crystal  space group  system  measured  theory  result
rutile FeF2  P42/mnm  -  C11 121.1 GPa (298 K), C12 98.7 GPa (at 1.5 K), C13 93 GPa (at 1.5 K)  r2SCAN+D4  isotropic shear modulus 34.9 GPa; Young's modulus of a randomly oriented polycrystal 94.9 GPa; Poisson's ratio (polycrystalline average) 0.361; second-order elastic constant C11 128 GPa; second-order elastic constant C12 102 GPa; second-order elastic constant C13 97.2 GPa
manganese(II) metasilicate clinopyroxene  -  -  bulk modulus 102 GPa (clinopyroxene P21/c)  optB88-vdW  bulk modulus K 85 GPa
ilmenite-type cobalt titanium trioxide  -  -  ordered moment 3.08 μB (ilmenite, for Co, 1.5 K, neutron powder diffraction)  DFT-PBEsol  Co spin moment 2.38 μB
beryllium aluminium oxide  Pnma  -  volume 8.14 Å³/atom (diffraction)  HSEsol  average volume per atom 8.0 A^3/atom
BaM  P6₃/mmc  -  volume 10.55 Å³/atom (diffraction)  MS2  average volume per atom 9.3 A^3/atom
orthorhombic lanthanum gallium oxide  -  r2SCAN-optimized structure  band gap 4.4 eV (orthorhombic perovskite)  evGW0  calculated band-gap energy 6.11 eV
terbium orthoferrite  Pnma  -  a = 5.602, b = 7.635, c = 5.326 Å (diffraction, on the paper's own axes)  PBE0  lattice parameter a 5.594 Å; unit cell dimension b 7.622 Å; unit-cell parameter c 5.292 Å
BiCdO₂Cl  P2₁/m  cell and ions relaxed in r2SCAN+rVV10  -  evGW0  calculated E_g^dir 4.89 eV